Formula & Space group & System & Functional & Remark & Result & experimental value \\
\hline
Zn2SnSiO6 & R3 & +3% biaxial strain in the (11-20) plane & r2SCAN & - & mh* (harmonic average over directions) 2.641 m₀; strain energy Es 19.32 meV/atom; mean in-plane stress σ∥ (positive = tensile) 10.32 GPa & - \\
InSc3O6 & Pm & - & PBE & - & computed lowest direct bandgap 2.721 eV & - \\
WTe2 (tungsten telluride) & - & nanosheet, isotropic in-plane strain of +1.5% & r2SCAN & doubtful & workfunction 4.75 eV & - \\
NbPtSe4 & P2/m & at 6 GPa & PBE+D3(BJ) & - & mean density of states in a window of roughly ±0.2 eV centred on EF 0.664 states/eV per atom & - \\
Mg2PbSeTe2 & Cm & - & r2SCAN & without LO-TO splitting & maximum zone-center phonon frequency (no LO-TO splitting) 284 1/cm & - \\
Pd2NiF6 (palladium nickel fluoride) & Cmce & - & PBE+U & - & cell volume per atom 14.2 Å³/atom & - \\
zinc-blende SnS & - & - & r2SCAN+rVV10 & - & cell volume per atom 33.5 Å³/atom & SnS (Pnma): volume 24.31 Å³/atom (diffraction) \\
SnGeO2 & Pmn21 & - & PBE & doubtful & effective mass of electrons 0.50 m₀ & - \\
Hf-Al compound HfAl & P4/mmm & fixed TiAl cell & PBEsol & - & elastic constant C13 158.8 GPa; elastic constant C33 253.7 GPa; elastic constant C44 158.7 GPa; Hill-averaged Poisson ratio 0.308; polycrystalline longitudinal sound velocity 5.394 km s⁻¹; isotropic aggregate VS 2.843 km s⁻¹ & - \\
WSSe & P-3m1 & - & PBE+D3(BJ) & - & elastic constant C33 67.76 GPa; elastic constant C44 21.69 GPa; Hill-averaged Poisson ratio 0.198 & - \\
calcite-type CdCO3 & - & +1.5% biaxial strain parallel to (0001) & HSE06@PBE & - & computed lowest direct bandgap 5.407 eV & - \\
NbC (niobium carbide) & P63/mmc & - & RPBE & doubtful: it includes the strain energy of another functional's geometry & E_f -0.56 eV atom⁻¹ & NbC (Fm-3m): formation enthalpy -33.2 kcal/mol (298 K) \\
19H-SiC & - & - & r2SCAN & - & cell volume per atom 10.3 Å³/atom & volume 10.34 Å³/atom (diffraction) \\
Ca2V2O7 (calcium vanadium oxide) & P-1 & - & PBE+U & - & maximum spin magnetic moment on a single atom 0.000 Bohr magnetons & - \\
Zr2AsO & R-3m & at 7.5 GPa & LAK & doubtful: the average over energy may be far from the value at the Fermi level itself, and can even change the other way & mean density of states in a window of roughly ±0.2 eV centred on EF 0.517 states/eV per atom & - \\
GeSb2Se4 & - & nanosheet, isotropic in-plane strain of +0.75% & rev-vdW-DF2 & doubtful & VBM depth below vacuum 5.87 eV & - \\